DFT results

We ran DFT (r2SCAN) on a SnAu3Ag(001) slab in C2/c, No. 15 (9.7 Å thick) (remark: doubtful: the cells may differ in a second way, such as a distortion that only some of them made, so their differences needn't come from the stated change) and found that its density of states within about 0.2 eV of the Fermi level is 0.281 states/eV per atom.

When LaMg5Sr4 in P4/mmm, No. 123 is calculated with DFT-PBEsol, the density of states within about 0.2 eV of the Fermi level is 0.886 states/eV per atom.

We ran DFT (r2SCAN) on a Zn3Au2(100) slab in Fdd2, No. 43 (9.2 Å thick) and found that its density of states within about 0.2 eV of the Fermi level is 0.300 states/eV per atom.

When a Sc6Sb5Te(010) slab in C2/m, No. 12 (6.2 Å thick) is calculated with hybrid DFT (HSE06), the density of states within about 0.2 eV of the Fermi level is 0.403 states/eV per atom.

We ran DFT-PBEsol on a Ni4Cr(100) slab in I4/m, No. 87 (8.3 Å thick) (remark: doubtful) and found that its density of states within about 0.2 eV of the Fermi level is 1.412 states/eV per atom.

We ran HISS on a CuTi6Te2(10-10) slab in P-62m, No. 189 (12.2 Å thick) and found that its density of states within about 0.2 eV of the Fermi level is 0.515 states/eV per atom.

When cobalt metal in Fm-3m, No. 225 is calculated with DFT-PBEsol, the density of states within about 0.2 eV of the Fermi level is 1.143 states/eV per atom, the mean Fermi velocity is 3.740 10⁵ m/s, the spin polarisation near the Fermi level is -74.04 % and the largest spin moment on one atom is 1.618 μB. Experimentally, Co (cubic close-packed (fcc), nanocrystalline, Fm-3m) has an ordered moment of 1.8 μB (film, 21.6 nm, for Co, 300 K, SQUID magnetometry).

When an Al2CoRh(110) slab in Fm-3m, No. 225 (4.1 Å thick) is calculated with DFT (r2SCAN), the density of states within about 0.2 eV of the Fermi level is 0.743 states/eV per atom.

We ran DFT-PBEsol on a BiSnIn(110) slab in F-43m, No. 216 (7.8 Å thick) and found that its density of states within about 0.2 eV of the Fermi level is 0.339 states/eV per atom.

We ran HISS on a Pd4CaP2(001) slab in P4_2/mnm, No. 136 (7.4 Å thick) and found that its density of states within about 0.2 eV of the Fermi level is 0.549 states/eV per atom.

When a GaCu3Ca2(10-10) slab in P6_3/mmc, No. 194 (13.8 Å thick) is calculated with DFT-PBEsol, the density of states within about 0.2 eV of the Fermi level is 0.472 states/eV per atom.

We ran rev-vdW-DF2 on V3PtN in C2/m and found that its density of states within about 0.2 eV of the Fermi level is 0.848 states/eV per atom.

We ran GAM on a H2V2O5(100) slab in C2/m, No. 12 (6.0 Å thick) and found that its density of states within about 0.2 eV of the Fermi level is 0.365 states/eV per atom, its spin polarisation near the Fermi level is 100 % and its largest spin moment on one atom is 1.117 μB.

When ordered Hf1.5Zr0.5Pd in P4mm, No. 99 is calculated with rev-vdW-DF2, the density of states within about 0.2 eV of the Fermi level is 0.696 states/eV per atom.

We ran DFT (r2SCAN) on a (10-10) film of Ti3In3Al2 (about 13 Å thick (on the ordered crystal's own axes), with Ga for the outermost Al) and found that its density of states within about 0.2 eV of the Fermi level is 0.643 states/eV per atom.

When a TaGe(001) slab in P2_13, No. 198 (10.2 Å thick) is calculated with HSE12, the density of states within about 0.2 eV of the Fermi level is 0.236 states/eV per atom.

We ran r2SCAN+SOC on Y5AgIn4 in P4/mmm and found that its density of states within about 0.2 eV of the Fermi level is 0.608 states/eV per atom.

We ran N12 on the (11-20) surface of V4C3 in R-3m (7.2 Å film) and found that its density of states within about 0.2 eV of the Fermi level is 0.747 states/eV per atom.

We ran DFT (r2SCAN) on a Ni2PtRh(110) slab in P4mm, No. 99 (5.7 Å thick) and found that its density of states within about 0.2 eV of the Fermi level is 1.270 states/eV per atom, its spin polarisation near the Fermi level is -40.23 % and its largest spin moment on one atom is 0.903 μB.

We ran DFT-PBEsol on a Ti2Ge(001) slab in I4/mmm, No. 139 (14.3 Å thick) and found that its density of states within about 0.2 eV of the Fermi level is 1.163 states/eV per atom.

We ran DFT-PBEsol on an Ir2TaZr(110) slab in P4/mmm, No. 123 (10.5 Å thick) and found that its density of states within about 0.2 eV of the Fermi level is 1.086 states/eV per atom.

We ran r2SCAN-L on SrRh2SiGe in P4/nmm (remark: doubtful) and found that its density of states within about 0.2 eV of the Fermi level is 0.544 states/eV per atom.

We ran DFT (r2SCAN) on a Ga3CuIr4(100) slab in I4/mmm, No. 139 (8.5 Å thick) and found that its density of states within about 0.2 eV of the Fermi level is 0.516 states/eV per atom.

When CuAu2 in I4/mmm, No. 139 is calculated with DFT (r2SCAN), the density of states within about 0.2 eV of the Fermi level is 0.256 states/eV per atom and the mean Fermi velocity is 11.06 10⁵ m/s.